Simulation summary

* Al4TeSeS2 [P3m1, No. 156]: r2SCAN+D3(BJ) volume 24.7 Å³/atom
* MoRuGe2 [P21]: DFT (r2SCAN) volume 14.8 Å³/atom
* Ni3PtGeSi3 [Pm, No. 6], (010) biaxial strain, ε = +4.5%: DFT (PBEsol) volume 13.2 Å³/atom
* AlHf3C [Pm-3m, No. 221]: SevenNet-0 (machine-learned potential) volume 18.1 Å³/atom
* Mn4Fe3SnO12 [Im-3, No. 204]: PBE+U volume 10.7 Å³/atom
* Ni2Pd2Mn3 [R3m, No. 160]: DFT (PBE) (remark: not the ground state; doubtful) volume 12.7 Å³/atom
* hafnium monosilicide [Cmmm, No. 65]: DFT (PBE) volume 17.8 Å³/atom [experimental value: HfSi (Pnma): volume 16.97 Å³/atom (diffraction)]
* Ni2Co4Fe3Si3 [P-3m1, No. 164]: DFT (r2SCAN) volume 11.0 Å³/atom